Computed values

compound & symmetry & system & lab value & functional & remark & result \\
\hline
lanthanum indium telluride (La₃InTe₆) & R3m & - & - & r2SCAN+D3(BJ) & - & density 5.739 g cm⁻³; average nearest-neighbor distance ⟨dNN⟩ 3.108 angstrom; cell parameter a 4.543 angstrom; unit cell dimension c 63.00 angstrom; average distance from the La site to its 6 nearest neighbors 3.228 angstrom \\
Cd₂Hg₂S₃Te & Pmmm & - & - & SevenNet-l3i5 (machine-learned potential) & without LO-TO splitting & highest optical phonon frequency at Γ 199 cm⁻¹ \\
zinc indium antimonide (Zn₂InSb₂) & I4/mmm & +1.2% isotropic strain within the (110) plane & - & HSE12s & - & calculated bandgap energy 0.00 eV \\
Cr-Hf-Pd compound CrHf₂Pd & Fm-3m & - & - & LDA & doubtful & mean Fermi speed 2.436 10⁵ m/s \\
T′-phase La₂CuO₄ & - & - & a = 3.814, c = 13.15 Å (tetragonal, tetragonal approximation of orthorhombic structure); La2CuO4 (Cmce): density = 7.03 g/cm³ (single crystal, annealed in N2) & PBEsol & - & density 6.865 g cm⁻³; average nearest-neighbor distance ⟨dNN⟩ 2.194 angstrom; cell parameter a 3.962 angstrom; unit cell dimension c 12.49 angstrom; average distance from the La site to its 8 nearest neighbors 2.533 angstrom \\
Mo-Ru-Co compound MoRu₃Co₂ & P-6m2 & - & - & PBEsol & - & total magnetic moment per atom 0.38 Bohr magnetons per atom \\
MgZn2O3 & P3m1 & -1.2% uniaxial strain along [11-20] & - & rigid-ion Morse (force field) & - & V/N 11.7 Å³ per atom \\
potassium scandium thallium chloride (K₂ScTlCl₆) & R3 & R3-type order, 80% pairs of dissimilar atoms & - & PBEsol & doubtful & electron band mass 3.92 m_0 \\
GeSSe & Ima2 & - & - & r2SCAN+rVV10 & - & electron band mass 0.55 m_0 \\
cesium tin bismuth bromide (CsSnBiBr₆) & P-31m & - & - & HSE06 & - & density 3.977 g cm⁻³; average nearest-neighbor distance ⟨dNN⟩ 3.000 angstrom; cell parameter a 7.707 angstrom; unit cell dimension c 15.26 angstrom \\
scandium boride (ScB₂) & C2/m & fixed ScC₂ cell & unstrained ScB2 (P6/mmm): band gap = 0 eV (a metal, no gap) & PBEsol & - & calculated bandgap energy 0.00 eV \\
Hf5TiRh4 & P4/mmm & - & - & r2SCAN-L & - & calculated bandgap energy 0.00 eV \\
AgCo5Al6 & Cmmm & - & - & SevenNet-l3i5 (machine-learned potential) & - & VRH shear modulus G 59.50 GPa; modulus of elasticity (Hill average) 159.2 GPa; ν_VRH 0.338; longitudinal acoustic velocity (polycrystalline average) 6.202 km s⁻¹; transverse acoustic velocity vT in polycrystalline form 3.069 km s⁻¹; Debye temperature ΘD from the average sound velocity 443.5 K \\
Cu-Au-Ag-Zn compound Cu₃AuAg₂Zn₈ & Pm & under an applied pressure of 2.5 GPa & - & r²SCAN & doubtful: the cell's symmetry or starting geometry may have kept it from a lower structure & cell parameter a 6.718 angstrom; b-axis length 4.237 angstrom; unit cell dimension c 7.430 angstrom; density 9.465 g cm⁻³; average nearest-neighbor distance ⟨dNN⟩ 2.489 angstrom; shortest bond length from Zn to its first coordination sphere 2.433 angstrom \\
Fe & Fm-3m & +2.4% shear, axes [001] and [110] & unstrained Fe (γ (fcc)): ordered moment = 0.7 μB (for Fe, precipitates in fcc copper, 1.5-4.6 K, neutron diffraction) & PBEsol & - & electronic density of states near the Fermi level (within about 0.2 eV) 1.592 states/eV per atom; mean Fermi speed 3.832 10⁵ m/s; degree of spin polarisation around EF -8.54 %; largest on-site spin moment 0.485 μB; energy relative to the unstrained structure 5.181 meV atom⁻¹; tangential stress 6.447 GPa \\
V-Pt compound VPt₃ & Pm-3m & +1% isotropic strain within the (001) plane & - & r²SCAN & - & calculated bandgap energy 0.00 eV \\
FeGa3 & P42/mnm & +6.75% shear strain between [100] and [001] & - & PBEsol & - & electron band mass 0.92 m_0 \\
Hf-Mo compound HfMo₈ & I4/mmm & - & - & PET-OMat-S (machine-learned potential) & - & V/N 16.3 Å³ per atom \\
Co-Cu-Sn compound Co₂Cu₇Sn₃ & Imm2 & - & - & HISS & - & total magnetic moment per atom 0.32 Bohr magnetons per atom \\
lutetium fluoride (LuF₃) & Pmmn & - & - & HSE06 & doubtful & harmonic average of the effective mass of holes over crystal directions 1.713 m_0 \\
Co-Pt-Ni compound Co₃PtNi₂ & P2/m & - & - & EAM (force field) & - & lowest zone-center optical phonon frequency (negative if imaginary) 85.85 cm⁻¹ \\
LaTlTe2 & R-3m & - & - & optB88-vdW & - & formation energy from the elements -1.19 eV/atom \\
AgCrTeF₂ & P4/mmm & 120° spin-spiral state & - & PBEsol & doubtful & energy relative to the ferromagnetically initialized state 64.04 meV per Cr atom \\
gold antimonide (AuSb) & P2₁/m & - & - & PBEsol & - & electronic density of states near the Fermi level (within about 0.2 eV) 0.427 states/eV per atom; mean Fermi speed 10.38 10⁵ m/s \\
C₆H₁₈Si₂S & C2/c & - & - & HSE06+D3 & - & average distance from the S site to its 2 nearest neighbors 2.156 angstrom \\
calcium nickel oxide (Ca₂Ni₂O₅) & P4/mmm & under biaxial strain of +3.6% in the (110) plane, other dimensions fixed & - & r²SCAN & doubtful & electronic density of states near the Fermi level (within about 0.2 eV) 0.442 states/eV per atom \\
VHf₃S₄Te₄ & P3m1 & +2.4% shear, axes [11-20] and [0001] & - & r2SCAN+rVV10 & - & tangential stress 0.156 GPa \\
tantalum boride (Ta₂B) & I4/mcm & uniaxial [100] strain of +3% & - & LAK & - & electronic density of states near the Fermi level (within about 0.2 eV) 0.420 states/eV per atom \\
Co2MnGa & P4/mmm & started as P4/mmm (form 2) & Co2MnGa (L21 full Heusler, Fm-3m): Debye temperature = 360 K (single crystal, calorimetric, specific heat) & PBEsol & - & ν_VRH 0.302; longitudinal acoustic velocity (polycrystalline average) 6.192 km s⁻¹; transverse acoustic velocity vT in polycrystalline form 3.296 km s⁻¹; Debye temperature ΘD from the average sound velocity 489.7 K \\
Mo₃SSe₅ & Cm & -0.75% isotropic strain within the (001) plane & - & r2SCAN+D3(BJ) & - & cell parameter a 12.93 angstrom; b-axis length 3.258 angstrom; unit cell dimension c 9.946 angstrom; density 6.666 g cm⁻³; average nearest-neighbor distance ⟨dNN⟩ 2.479 angstrom; shortest bond length from Mo to its first coordination sphere 2.398 angstrom \\
magnesium cadmium mercury telluride (Mg₂CdHgTe₄) & I-4 & +1.5% isotropic strain within the (001) plane & - & HSE06 & - & V/N 34.8 Å³ per atom \\
Fe-Co-Pt compound Fe₉Co₂Pt & P4/mmm & - & - & PBEsol & - & K0 213 GPa \\